Calculated properties

Compound  Space group  System  Method  Remark  Result  experimental value
tetragonal intermetallic SrEu4Mg  P4/mmm  -  r²SCAN  -  lowest optical phonon at the zone centre (negative if imaginary) 33.40 cm⁻¹  -
tetragonal strontium calcium zirconium oxide SrCaZr2O6  P4/mmm  -  HSE  -  onset of strong absorption (10 per μm) 5.838 eV; reflectance at 589 nm 11.07 %; refractive index at 589 nm 1.997; extinction coefficient at 589 nm 0.000; refractive index at 193 nm 2.766; extinction coefficient at 193 nm 0.451  -
CaRh5  P6/mmm  -  GGA-PBEsol  -  density of states within about 0.2 eV of the Fermi level 1.432 states/eV per atom  -
cubic Cs3SF  Pm-3m  constrained to the Rb3SF lattice  r²SCAN  -  median energy of the optical transitions 7.809 eV  -
ThSi2-type BaGe2  I41/amd  -  SCAN  -  density of states within about 0.2 eV of the Fermi level 0.359 states/eV per atom  -
tetragonal La2CuIrAs2O2  P-4m2  biaxially strained by -3% in the (001) plane  r²SCAN  -  density of states within about 0.2 eV of the Fermi level 0.432 states/eV per atom; energy relative to the unstrained cell 15.64 meV/atom; mean in-plane stress, positive in tension -4.355 GPa  -
tetragonal vanadium cobalt nickel silicide V2CoNiSi2  P-4m2  -  GGA-PBEsol  doubtful  net magnetic moment 0.06 μB/atom  -
monoclinic NiWO4  -  under 4 GPa  GGA-PBEsol  doubtful: the gap is so narrow that the bands may be inverted  mean electron effective mass 0.83 m_e  -
hexagonal intermetallic MoFe7  P-6m2  -  GGA-PBEsol  -  volume 10.6 Å³/atom  -
trigonal vanadium cobalt nickel silicide V3CoNi2Si3  P3m1  -  TPSS  doubtful: it includes the strain energy of another functional's geometry  formation energy -0.05 eV/atom  -
trigonal plutonium oxide Pu2O3  P-3m1  +2.4% [11-20] uniaxial strain  HSE  -  net magnetic moment 2.00 μB/atom  -
tetragonal strontium silver germanide SrAgGe3  I4mm  -  HSE  -  calculated band gap 0.00 eV  -
orthorhombic yttrium scandium bismuth selenide Y2Sc2BiSe3  Cmmm  -  HSE  -  lowest optical phonon at the zone centre (negative if imaginary) 46.75 cm⁻¹  -
tetragonal iron cobalt silicide Fe3Co4Si  I4/mmm  -  r²SCAN  -  formation energy -0.30 eV/atom  -
orthorhombic iron cobalt boride FeCo2B  Pnma  biaxially strained by +0.5% in the (100) plane  r²SCAN  -  density of states within about 0.4 eV of the Fermi level 0.676 states/eV per atom; spin polarisation near the Fermi level -59.41 %; largest spin moment on one atom 2.750 μB  -
cubic intermetallic LiTiPtGa  F-43m  -  HSE  -  calculated band gap 1.76 eV  -
RbNaBa2P2  P-4m2  -  r²SCAN  -  elastic constant C13 14.61 GPa; elastic constant C33 49.80 GPa; elastic constant C44 5.93 GPa; Poisson's ratio (Hill average) 0.335; longitudinal speed of sound in a polycrystal 3.421 km/s; transverse speed of sound in a polycrystal 1.705 km/s  -
monoclinic cadmium niobium oxide CdNb2O6  C2/m  -  LAK  -  calculated smallest direct gap 3.960 eV  -
cubic intermetallic PtCu  Pm-3m  -  r²SCAN  -  formation energy -0.13 eV/atom  -
triclinic C7H7BrN2S  P-1  under 2 GPa  HSE06+D3  -  lattice constant a 5.083 Å; lattice constant b 8.371 Å; lattice constant c 9.154 Å; density 2.020 g/cm³; mean distance to the nearest neighbour 1.188 Å; shortest distance from Br to its first shell of neighbours 1.881 Å  C7H7BrN2S (P-1): a = 5.531, b = 8.532, c = 9.425 Å (single crystal, 100 K, single-crystal X-ray diffraction, on the paper's own axes)
rhombohedral hafnium vanadium sulfide Hf2VS6  R-3  under 2 GPa  rMGGAC  doubtful  density of states within about 0.2 eV of the Fermi level 0.368 states/eV per atom  -
delafossite ScCuO2  R-3m  -  r2SCAN-L  -  mean electron effective mass 0.73 m_e  -
orthorhombic nickel boride Ni3B2  Immm  +2% [001] uniaxial strain  HSE  -  calculated band gap 0.00 eV  -
monoclinic magnesium tin mercury telluride MgSn2HgTe4  P2/m  -  r²SCAN  -  density of states within about 0.2 eV of the Fermi level 0.287 states/eV per atom  -